Nb4TcSb in P3m1 was studied in GGA-PBEsol, where its E_form equals -0.1 eV/atom. Zr2SiH in I4/mcm, no. 140 was studied in GGA-PBEsol, where its mean atomic volume equals 15 Å³ per atom. PtBaGe3 in I4mm, no. 107 was studied in linear response in PBEsol, where its electron-phonon coupling parameter λel-ph equals 0.35. Within GGA-PBEsol, BiPtLi in F-43m, no. 216 is found to have a computed band gap of 0.0 eV. Within GGA-PBEsol, Sc2H3 in Pn-3m is found to have a ρ(300 K) for 8 nm × 8 nm wire of 59.8 micro-ohm cm and a phonon-limited resistivity–density product at room temperature of 110.1 μΩ cm g/cm³. Ca2SrPN in Cc, no. 9 was studied in GGA-PBEsol, where its density ρ equals 3.22 g/cm^3. Within Boltzmann equation in PET-OMat, on a structure that the potential relaxed and DFT didn't, CuCs2P in Cmcm, no. 63 (temperature: 300) is found to have a directionally averaged lattice contribution to the thermal conductivity at room temperature (MLFF + BTE) of 0.51 W m⁻¹ K⁻¹, a lattice thermal conductivity (LTC) along the highest-LTC direction, MLFF-based BTE, 300 K of 0.62 W m⁻¹ K⁻¹, a lowest directional lattice thermal conductivity at room temperature from the Boltzmann transport equation with a machine-learning interatomic potential of 0.41 W m⁻¹ K⁻¹, an anisotropy factor κ_lat(max)/κ_lat(min) at room temperature from the BTE with MLIP force constants of 1.50, a direction-averaged LTC in the isotopically pure limit at room temperature (MLP-based phonon BTE) of 0.51 W m⁻¹ K⁻¹ and a mean frequency-normalised phonon linewidth at room temperature from MLIP-based Boltzmann transport of 7.1 %. Within r2SCAN+rVV10, Ti8CaBa7O24 in R3m, no. 160 is found to have a mean refractive index change per unit pressure of 12.82 10⁻³ per GPa, a highest AO figure of merit for longitudinal acoustic waves of 35.99 10⁻¹⁵ s³/kg and a highest value of the Brillouin figure n⁷p²/(ρv) of 1235 10⁻⁹ m² s/kg. C54 titanium disilicide was studied in r²SCAN, where its lowest principal value of ρe-ph at room temperature from the r2SCAN functional equals 10.35 micro-ohm cm, its resistivity ratio of the least conductive to the most conductive direction at the r2SCAN level equals 1.13, its ρph(77 K) from Ziman's formula with r2SCAN equals 0.73 micro-ohm cm, its phonon-limited temperature coefficient of resistivity α (r2SCAN, 300 K) equals 0.42 % per K, its electron transport lifetime τtr at room temperature (Drude model, r2SCAN) equals 15.5 fs and its ħω_p (r²SCAN) equals 5.32 eV. Experimentally, it has a plasma energy of 4.2 eV (Drude fit to optical constants). Within r²SCAN, NaNbSi2O7·3H2O in P1, no. 1 is found to have a formation energy ΔEcp relative to the most competing phases of 30 meV per atom and a cohesive energy per atom of 5.00 eV/atom. SnIrRh in Pnma, no. 62 was studied in r²SCAN, where its density ρ equals 14.42 g/cm^3, its formation energy ΔEcp relative to the most competing phases equals 158 meV per atom, its cohesive energy per atom equals 5.41 eV/atom and its Fermi-level density of states equals 0.67 per eV per atom. CrTiB4 in Immm, no. 71 was studied in r²SCAN, where its max. atomic moment equals 1.97 μ_B, its saturation magnetisation μ_0M_s equals 0.44 T, its magnitude of the spin polarization at the Fermi level equals 12 % and its lowest energy among non-FM spin configurations, referenced to FM equals 31 meV per magnetic atom. Sn4Sb3 in C2/m, no. 12 was studied in r2SCAN+rVV10, where its total magnetic moment per atom equals 0.0 μB/atom. Within r²SCAN, δ-lithium aluminum oxide is found to have a density ρ of 3.53 g/cm^3, a formation energy ΔEcp relative to the most competing phases of 31 meV per atom and a cohesive energy per atom of 5.65 eV/atom. In the lab, it shows a density of 3.51 g/cm³ (δ). Within r2SCAN+rVV10, Sn2CsSbS4 in R-3m, no. 166 is found to have a total magnetic moment per atom of 0.0 μB/atom. Within r2SCAN+rVV10, CaTaO3 in Cmcm is found to have an E_form of -3.1 eV/atom. Y5Sr2As5 in I4/mmm, no. 139 was studied in r2SCAN+rVV10, where its total magnetic moment per atom equals 0.0 μB/atom. scandium(III) telluride in Fddd, no. 70 was studied in HSE, where its mean atomic volume equals 30 Å³ per atom. In the lab, it shows a volume of 29.41 Å³/atom (298 K, diffraction). sodium iodide in P63/mmc, no. 194 was studied in r2SCAN+rVV10, where its E_form equals -1.5 eV/atom. Experimentally, NaI (Fm-3m) has a formation enthalpy of -288 kJ/mol (298.16 K). Bi2Te2S in R-3m, no. 166 was studied in HSE06 with spin-orbit coupling, where its spin splitting at the bottom of the conduction band with the HSE06 hybrid functional equals 0.000 meV, its energy gap Eg from the HSE06 hybrid functional with spin–orbit interaction equals 0.42 eV, its VBM spin splitting (HSE06) equals 0.000 meV, its HSE06 conduction-band-edge Rashba constant equals 0.00 eV Å, its HSE06 valence-band-edge Rashba constant equals 0.00 eV Å and its direct–fundamental bandgap difference ΔEg in HSE06 with SOC equals 0.13 eV. Experimentally, Bi2Te2S (R-3m) has a band gap of 0.22 eV (polycrystal, from the Seebeck coefficient against temperature). Ir3ZrB in Pm-3m, no. 221 was studied in r²SCAN, where its mean atomic volume equals 14 Å³ per atom. Within r²SCAN, lithium digermanate in Ccc2, no. 37 is found to have a total magnetic moment per atom of 0.0 μB/atom. Within r2SCAN+rVV10, RbCl5 in Cm, no. 8 is found to have an E_form of -0.9 eV/atom. β-zirconium nitride chloride was studied in r2SCAN+D4, where its average electron effective mass equals 0.81 mₑ.